HSE06 hybrid DFT run on Li3SbSe4 (Pmn21) finished: calculated Eg^dir = 2.57 eV, calculated SOC-corrected band gap = 2.29 eV
HSE06 hybrid DFT run on ordered BeSe0.5S0.5 (I-42d) finished: calculated Eg^dir = 3.67 eV, ρ = 3.43 g/cm^3, formation energy ΔEcp relative to the most competing phases = 10 meV atom⁻¹
HSE06 hybrid DFT run on LuAuO2 (R-3m) finished: calculated Eg^dir = 3.55 eV, calculated SOC-corrected band gap = 3.26 eV
HSE06 hybrid DFT run on ordered In0.5Ga0.5N (P-4m2) finished: calculated Eg^dir = 0.86 eV, calculated SOC-corrected band gap = 0.86 eV; vs observed: In0.5Ga0.5N (alloy, wurtzite, P63mc): band gap = 1.75 eV (film, 295 K, optical absorption)
HSE06 hybrid DFT run on calcite-type GaBO3 (R-3c) finished: calculated Eg^dir = 6.25 eV, calculated SOC-corrected band gap = 6.24 eV, ρ = 4.98 g/cm^3, formation energy ΔEcp relative to the most competing phases = -8 meV atom⁻¹
HSE06 hybrid DFT run on LiMg2AsI2 (P-3m1) finished: calculated Eg^dir = 2.88 eV
HSE06 hybrid DFT run on CaMgBiI (P3m1) finished: calculated Eg^dir = 1.86 eV, calculated SOC-corrected band gap = 1.29 eV
HSE06 hybrid DFT run on Li4MgZr3N6 (P3m1) finished: calculated Eg^dir = 1.21 eV, calculated SOC-corrected band gap = 0.33 eV
HSE06 hybrid DFT run on NaCu3Hf2O6 (C2/m) finished: calculated Eg^dir = 3.69 eV
HSE06 hybrid DFT run on ordered Mg0.75Hg0.25Te2 (R-3) finished: calculated Eg^dir = 1.61 eV, calculated SOC-corrected band gap = 0.54 eV
r2SCAN meta-GGA run on Zn6Si5O16 (I-43m) finished: calculated Eg^dir = 2.67 eV
HSE06 hybrid DFT run on NaLi3CaGd4Mg3Si4O16F8 (C2) finished: calculated Eg^dir = 5.92 eV, ρ = 4.77 g/cm^3, formation energy ΔEcp relative to the most competing phases = 15 meV atom⁻¹
HSE06 hybrid DFT run on CaTe (P63/mmc) finished: calculated Eg^dir = 2.85 eV, calculated SOC-corrected band gap = 2.12 eV; vs observed: CaTe (Fm-3m): optical gap = 4.1 eV
HSE06 hybrid DFT run on LaC6N9 (Cmcm) finished: calculated Eg^dir = 5.04 eV
r2SCAN meta-GGA run on RbB3O5 (P212121) finished: calculated Eg^dir = 6.23 eV
HSE06 hybrid DFT run on Cr2HfO8 (Cmcm) finished: calculated Eg^dir = 2.15 eV, calculated SOC-corrected band gap = 2.14 eV
HSE06 hybrid DFT run on LaAlN2 (P4/nmm) finished: calculated Eg^dir = 1.44 eV
HSE06 hybrid DFT run on Gd8Y4Al17Si3O45N3 (P1) finished: calculated Eg^dir = 4.12 eV, calculated SOC-corrected band gap = 4.11 eV
r2SCAN+rVV10 run on wurtzite AlP finished: calculated Eg^dir = 2.90 eV; vs observed: AlP (cubic, F-43m): smallest direct gap = 3.6 eV (4.2 K, at Γ point)
HSE06 hybrid DFT run on BaGa2Se4 (I422) finished: calculated Eg^dir = 3.11 eV
HSE06 hybrid DFT run on ZnGa2SnN4 (I-42m) finished: calculated Eg^dir = 1.90 eV, calculated SOC-corrected band gap = 1.90 eV
HSE06 hybrid DFT run on ordered Ge0.2Si0.8 (I41/a) finished: calculated Eg^dir = 1.85 eV, calculated SOC-corrected band gap = 1.08 eV; vs observed: Ge0.2Si0.8 (alloy, amorphous): optical gap = 1.62 eV (film, hydrogenated (a-Si1-xGex:H), glow discharge)
HSE06 hybrid DFT run on ZnZr2N2Se2 (R3m) finished: calculated Eg^dir = 2.60 eV, calculated SOC-corrected band gap = 1.07 eV
HSE06 hybrid DFT run on Sn2Nb2O7 (C2/c) finished: calculated Eg^dir = 2.02 eV